Simulation summary

crystal; symmetry; system; experiment; theory; result
orthorhombic hafnium oxide HfO₂; Pca2₁; -; HfO2 (monoclinic, P21/c): smallest direct gap = 5.61 eV (powder, 300 K, diffuse reflectance); LDA; calculated direct band gap 4.495 eV
cubic ordered Ge₀.₅Si₀.₅O₂; F-43m; -; -; B3LYP; calculated direct band gap 6.019 eV
PbZnTe2; R-3m; -; -; PBEsol; "average DOS within approximately ±0.2 eV of the Fermi level 0.207 states/eV per atom; mean magnitude of the group velocity on the Fermi surface 6.128 10⁵ m/s"
CSi11; Cm; -; -; GFN1-xTB (tight binding); calculated direct band gap 0.376 eV
tetragonal ZnGeTe₂; P4/mmm; lattice parameters set to ZnCdTe₂ values; -; PBEsol; "average DOS within approximately ±0.2 eV of the Fermi level 0.259 states/eV per atom; mean magnitude of the group velocity on the Fermi surface 5.915 10⁵ m/s"
rhombohedral ordered Ge₀.₂Si₀.₈C; R3m; -; -; PET-OMAD-S (machine-learned potential); lowest q = 0 optical phonon frequency ν_opt (minus sign if imaginary) 129.1 cm-1
orthorhombic tantalum niobium bismuth oxide TaNb₂BiO₁₀; Amm2; -; -; optB88-vdW; effective mass of electrons 1.01 m₀
tetragonal ZrOS; P4/nmm; +3% uniaxial strain along [110]; -; r2SCAN; "direction-averaged hole mass mh (harmonic mean) 0.521 m₀; E_strain 9.114 meV atom⁻¹; stress along the uniaxial loading direction (positive for tension) 6.959 GPa"